Computed values

formula, symmetry, case, functional, cell volume per atom [Å3/atom], experiment
tetragonal lithium vanadium oxide (LiVO2), "I4_1/amd, no. 141", -, MACE-MPA-0 (machine-learned potential), 10, -
HfTiSi2, P21/m, +2% uniaxial strain along [010], PBE, 16, -
MoSi2-type Hf2Cu, -, -, PBEsol, 18, volume 18.64 Å³/atom (diffraction)
monoclinic titanium molybdenum platinum silicide (Ti2MoPtSi4), "Pm, no. 6", 4 GPa, PET-OMat-S (machine-learned potential), 15, -